PBE run on CuAlPBr, sheet, both in-plane lattice constants changed by -0.5% (remark: doubtful) finished: density of states within about 0.2 eV of the Fermi level = 0.508 states/eV per atom
PBEsol run on WSeO6, sheet (remark: doubtful) finished: work function = 9.0 eV
r²SCAN run on PtSSe, sheet, both in-plane lattice constants changed by +3% finished: ionization potential = 6.2 eV
PBE run on MgCdZn2S4 (P3m1), -3% uniaxial strain along [0001], other dimensions held finished: electron effective mass = 0.18 m_e
PBEsol run on tetragonal PbTiO3 (P4mm), +1.6% biaxial strain in the (001) plane (remark: without LO-TO splitting) finished: highest zone-center phonon = 615 cm-1 [measured: unstrained PbTiO3 (tetragonal, P4mm): highest zone-centre phonon = 794 cm⁻¹ (single crystal, A1(LO3) mode, Raman)]
PBE run on CaZn2S2Te (#44) finished: volume = 27 Å³/atom
PET-OMat-S (machine-learned potential) run on fcc nickel finished: shear modulus (Hill average) = 93.11 GPa, Young's modulus (Hill average) = 242.9 GPa, elastic constant C11 = 283.6 GPa, elastic constant C12 = 168.2 GPa, elastic constant C44 = 128.3 GPa [measured: shear modulus = 79.3 GPa (polycrystal), Young's modulus = 200 GPa (fcc, 298 K), C11 = 251 GPa (fcc, single crystal), C12 = 143.2 GPa (single crystal, 303 K, rectangular parallelepiped resonance), C44 = 118 GPa (fcc, single crystal)]
PBE run on W2TeO9 (#65), under 2.5 GPa (remark: doubtful) finished: electron effective mass = 0.26 m_e
PBE run on PtMn (P4/mmm) (remark: doubtful: the run may have ended in a false, metastable or unconverged electronic or spin state) finished: density of states within about 0.4 eV of the Fermi level = 0.572 states/eV per atom, largest spin moment on one atom = 3.510 μB [measured: ordered moment = 4.3 μB (tetragonal, for Mn, 290 K)]
MACE-MPA-0 (machine-learned potential) run on SnPtS4 (P2/m) (remark: doubtful: it includes the strain energy of another functional's geometry) finished: formation energy = -0.3 eV/atom
GFN1-xTB (tight binding) run on willemite-II trisilicon tetranitride (#220), under biaxial strain of +1.2% in the (111) plane finished: energy relative to the unstrained cell = 4.011 meV/atom, mean in-plane stress, positive in tension = 5.088 GPa
PBEsol run on BST 50/50 (#107) (remark: doubtful) finished: hole mass (harmonic mean over directions) = 1.186 m_e
HSE06@PBE run on WMoS3Se (#156), under biaxial strain of -3% in the (0001) plane finished: computed band gap = 1.3 eV
GW (G₀W₀@PBE) run on diamond cubic Si (Fd-3m) finished: computed smallest direct gap = 3.189 eV [measured: smallest direct gap = 3.4 eV (300 K)]
PBEsol run on MgCdSn2O6 (#31), under biaxial strain of -0.75% in the (001) plane finished: longest distance from O to its first shell of neighbours = 2.475 Å, strain normal to the (001) plane = 0.672 %
PBE run on hafnium monosulfide (#186) finished: density = 8.421 g/cm³, mean distance to the nearest neighbour = 2.476 Å, lattice constant a = 3.429 Å, lattice constant c = 8.153 Å, shortest distance from Hf to another atom = 2.476 Å
WC run on Fe2CoNi5 (#47), under biaxial strain of -2.4% in the (100) plane, other dimensions fixed finished: magnetic moment = 1.3 μB/atom
rev-vdW-DF2 run on Ge3Bi2Te6 (R3m), -1.6% biaxial strain in the (0001) plane finished: volume = 30 Å³/atom [measured: unstrained Ge3Bi2Te6 (R3m): volume = 28.37 Å³/atom (diffraction)]
MACE-MPA-0 (machine-learned potential) run on B1 cadmium(II) telluride, under biaxial strain of -4.5% in the (001) plane finished: volume = 27 Å³/atom [measured: unstrained CdTe (F-43m): volume = 34.01 Å³/atom (diffraction)]
LDA+SOC run on 1T-titanium(IV) telluride finished: density of states within about 0.2 eV of the Fermi level = 0.513 states/eV per atom, mean Fermi velocity = 4.205 10⁵ m/s
PBE run on Hf4RhNi (F-43m) finished: largest spin moment on one atom = 0.000 μB
PBE run on tetragonal barium titanium oxide (#99) finished: volume = 13 Å³/atom [measured: volume = 12.81 Å³/atom (298 K, diffraction)]
PBEsol run on HfZrV2Si4 (#25) finished: volume = 15 Å³/atom
PBE+D3(BJ) run on GeMoP2F4 (#38) (remark: doubtful) finished: volume = 20 Å³/atom
PBEsol run on orthorhombic calcium dichloride (#58) finished: mean electronic relative permittivity = 2.856, long-wavelength refractive index (mean over directions) = 1.690 [measured: refractive index = 1.52 (at 589 nm, 298 K)]
r2SCAN+SOC run on gallium monosulfide, sheet, both in-plane lattice constants changed by +3.6% finished: lowest optical phonon at the zone centre (negative if imaginary) = 72.86 cm⁻¹
AM05 run on Sc2InGaS6 (#164) finished: electron effective mass = 0.14 m_e
SevenNet-l3i5 (machine-learned potential) run on TiGe2O6 (#5) finished: volume = 16 Å³/atom
PET-MAD-S 1.6 (machine-learned potential) run on ZrTaSi4 (#22), uniaxial [001] strain of +2% finished: volume = 15 Å³/atom
PBEsol run on WTiO4 (#44) finished: volume = 16 Å³/atom
SevenNet-l3i5 (machine-learned potential) run on rock-salt zirconium mononitride (#225) finished: shear modulus (Hill average) = 120.9 GPa, Young's modulus (Hill average) = 310.7 GPa, elastic constant C11 = 467.1 GPa, elastic constant C12 = 127.0 GPa, elastic constant C44 = 95.99 GPa, Poisson's ratio (Hill average) = 0.285 [measured: shear modulus = 159 GPa (NaCl type), Young's modulus = 510 GPa (fcc), C11 = 471 GPa (rock salt), C12 = 88 GPa (295 K, neutron scattering), C44 = 138 GPa (rock salt), Poisson's ratio = 0.22 (sound velocity)]
PBEsol run on In2GaAlN4 (#156), under biaxial strain of +0.5% in the (0001) plane finished: lattice constant a = 3.351 Å, lattice constant c = 10.89 Å, density = 5.993 g/cm³, mean distance to the nearest neighbour = 1.996 Å, shortest distance from In to its first shell of neighbours = 2.101 Å, longest distance from In to its first shell of neighbours = 2.177 Å